Calculations on SnSi7 (Amm2) (constrained to the GeSi7 lattice) with LAK yield a calculated bandgap energy of 0.56 eV.
With DFT-PBEsol, we obtain for W2MnB2 (P4/mbm) an E_f of -0.46 eV per atom.
Calculations on RuCuAl (F-43m) (-3% equibiaxial strain in (111)) with PET-MAD-S 1.6 (machine-learned potential) yield a lowest ω_opt(Γ) (< 0 if imaginary) of 209.3 cm^-1.
Calculations on MoAg (Cmmm) (-0.8% equibiaxial strain in (001)) with MACE-MPA-0 (machine-learned potential) yield a total energy per atom referenced to zero strain of 2.528 meV atom⁻¹ and a ⟨σ∥⟩ (tension positive) of -3.104 GPa.
Experimentally, Mg0.5Zn0.5O (alloy) has a band gap of 4.5 eV (film). Calculations on MgZnO2 (Cm) (-1% uniaxial strain along [100]) with GLLB-SC yield a calculated bandgap energy of 4.26 eV.
Calculations on Sc3Al2N5 (R-3m) (uniaxially strained by -1.5% along [0001]) with DFT-PBE yield a calculated lowest direct band-gap energy E_dir of 1.350 eV.
With DFT-r2SCAN, we obtain for Sc3NiBC3 (Cm) (remark: doubtful: it includes the strain energy of another functional's geometry) an E_f of -0.57 eV per atom.
Calculations on CdHgBr4 (C2/m) with PBE+D3(BJ) yield a static dielectric constant ε0 of 9.8.
Calculations on Ba2RuSnO6 (P4/mmm) (under biaxial strain of +1% in the (001) plane, other dimensions fixed) with MACE-MPA-0 (machine-learned potential) yield a total energy per atom referenced to zero strain of 2.804 meV atom⁻¹ and a ⟨σ∥⟩ (tension positive) of 3.084 GPa.
Calculations on Ti2NbN3 (Pmmm) (applied [001]–[010] shear of +2.25%) with PET-OMat-S (machine-learned potential) yield a total energy per atom referenced to zero strain of 1.587 meV atom⁻¹ and a shear component of the stress tensor of 2.296 GPa.
With HSE06@PBE, we obtain for Ge5SiN8 (R-3m) (under biaxial strain of +3% in the (0001) plane, other dimensions fixed) a calculated lowest direct band-gap energy E_dir of 2.519 eV.
Calculations on Ta2Nb2TiWN6 (P-6) with revPBE yield a N(E) within ~0.4 eV of EF of 0.141 states/eV per atom.
Calculations on SrAl2TiO6 (R32) with DFT-PBEsol yield a volume per atom of 10.1 Å³/atom.
With SevenNet-l3i5 (machine-learned potential), we obtain for YLaAl2O6 (P21/c) a bulk elastic modulus of 104 GPa.
With DFT-PBEsol, we obtain for BaSrTi2O6 (Cm) an E_f of -3.25 eV per atom.
As measured, VN (Fm-3m) has a shear modulus of 142 GPa (NaCl type) and a Young's modulus of 357 GPa (NaCl type). As measured, VN (Fm-3m) has a C11 of 533 GPa (film, line-focus acoustic microscopy). As measured, VN (cubic, Fm-3m) has a C12 of 142 GPa (epitaxial single-crystal film on MgO(001), 2.6 um thick, SAW velocity directional variation). Calculations on rock-salt VN (Fm-3m) with PW91 yield a N(E) within ~0.2 eV of EF of 0.865 states/eV per atom, an average Fermi velocity of 4.189 10⁵ m/s, a shear modulus (VRH average) of 161.5 GPa, an E_Hill of 414.6 GPa, a single-crystal elastic constant C11 of 621.9 GPa and a single-crystal elastic constant C12 of 168.4 GPa.